At the MACE-MPA-0+D3(BJ) (machine-learned potential) level, ordered Cd0.5Zn0.5SnO3 (R3, rhombohedral) (R3 ordered phase, 23% dissimilar pairs) shows a volume of 12.7 Å³ per atom. According to r2SCAN, HfVN2 (P4/mmm) has a density of states within about 0.2 eV of the Fermi level of 0.348 states/eV per atom and a mean Fermi velocity of 4.923 10⁵ m/s. According to PBEsol, GaAl3N4 (P-43m) (at 16 GPa) (remark: without LO-TO splitting) has a top optical phonon of 763 cm⁻¹. At the PET-OMat-S (machine-learned potential) level, Al3N2P (P3m1, trigonal) shows a shear modulus (Hill average) of 28.59 GPa, a Young's modulus (Hill average) of 79.83 GPa, an elastic constant C11 of 191.3 GPa, an elastic constant C12 of 85.90 GPa, an elastic constant C13 of 73.60 GPa and an elastic constant C33 of 324.2 GPa. At the r2SCAN level, Pd3Ta (Pm-3m, cubic) shows a lowest optical phonon at the zone centre (negative if imaginary) of 105.1 cm⁻¹. At the B3LYP level, B20 CoSi (P213) shows a theoretical smallest direct gap of 0.614 eV. At the MACE-MPA-0+D3(BJ) (machine-learned potential) level, Ti2ScKO6 (P4/mmm, tetragonal) shows a lowest optical phonon at the zone centre (negative if imaginary) of -263.6 cm⁻¹. According to TPSS, NaCl-type KI has a theoretical smallest direct gap of 4.243 eV. As measured, it has a band gap of 6.3 eV. At the PBE level, cubic perovskite TiPbO3 shows a Poisson's ratio (Hill average) of 0.276, a longitudinal speed of sound in a polycrystal of 6.043 km/s, a transverse speed of sound in a polycrystal of 3.359 km/s and an elastic Debye temperature of 480.2 K. Measurements on TiPbO3 (tetragonal perovskite, P4mm) find a Poisson's ratio of 0.2. Measurements on TiPbO3 (P4mm) find a Debye temperature of 337 K (polycrystal, calorimetric, specific heat). According to PBEsol, CsCl-type LaMg has a volume of 29.9 Å³ per atom. In experiments on it, the volume is 31.05 Å³/atom (diffraction). At the PBE level, a two-dimensional (2D) nanosheet of MoW2S3Se3 (+1.2% in-plane uniaxial strain perpendicular to the shortest lattice vector) (remark: doubtful) shows an electron affinity of 3.63 eV. According to HSE06, ordered Sn0.5Ge0.5C7 (P-4m2, tetragonal) has a theoretical band gap of 2.72 eV.